Computed values

| Crystal | Space group | System | Method | Remark | Result | experimental value |
|---|---|---|---|---|---|---|
| Mg2CdHgTe4 | Cm | -1.5% biaxial strain in the (001) plane | RPBE | - | calculated Eg (direct) 1.043 eV | - |
| L12 Ni3Pt | - | - | PBEsol | - | density 13.21 g/cc; average nearest-neighbor distance 2.545 Å; cell parameter a 3.600 Å; avg. NN distance at the Pt site (12 neighbors) 2.545 Å | a = 3.67 Å (cP4) |
| Sr3SO6 | - | sheet | PBEsol | - | average electron effective mass 0.62 m_0 | - |
| tetragonal Ni | I4/mmm | - | EAM (force field) | - | incompressibility 180 GPa | Ni (Fm-3m): bulk modulus 183 GPa (isothermal) |
| trigonal GeTiO4 | P-3m1 | - | PBEsol | - | V/N 22.9 Å³/atom | - |
| CoBr2 | - | sheet, in the CoCl2 lattice | HSE06 | doubtful: this k-mesh is coarse for a metal | EA 3.90 eV | - |
| PbTe | - | sheet | BLYP | - | EA 3.18 eV | - |
| rhombohedral OsLiO3 | R-3c | ε_biax = +1.5% in the (0001) plane, all other strains zero | PBE | - | average nearest-neighbor distance 1.970 Å; shortest bond length from O to its first coordination sphere 1.968 Å; longest O–neighbour distance in the first coordination sphere 1.975 Å | - |
| tetragonal GaInN2 | P-4m2 | - | PET-OMat-S (machine-learned potential) | - | V/N 13.8 Å³/atom | - |
| trigonal Ta2NbO6 | P-3m1 | -2.4% (0001) biaxial strain | CHGNet 0.3.0 (machine-learned potential) | - | V/N 10.4 Å³/atom | - |
| GeSnSe4 | - | sheet | HSE06 | doubtful: the step to a band edge, which was taken from another method's bands, may not hold here | calculated E_gap 0.95 eV | - |
| cubic ZnTe | - | - | PBEsol+D3(BJ) | without LO-TO splitting | highest optical phonon frequency at Γ 198 cm-1 | highest zone-centre phonon 177 cm⁻¹ (zinc blende, single crystal, 300 K, off-resonance Raman) |
| orthorhombic NbZrHf2O8 | Pmm2 | - | PBE | - | V/N 11.2 Å³/atom | - |
| monoclinic GeSi2 | C2/c | -3.6% (001) biaxial strain | mBJ | - | calculated Eg (direct) 1.571 eV | - |
| orthorhombic Cd3SeTe2 | Imm2 | +1.5% (001) biaxial strain | PBEsol | - | average electron effective mass 0.05 m_0 | - |
| trigonal Sn2VS3Se3 | P3m1 | - | PBE | doubtful: it includes the strain energy of another functional's geometry | E_form -0.39 eV per atom | - |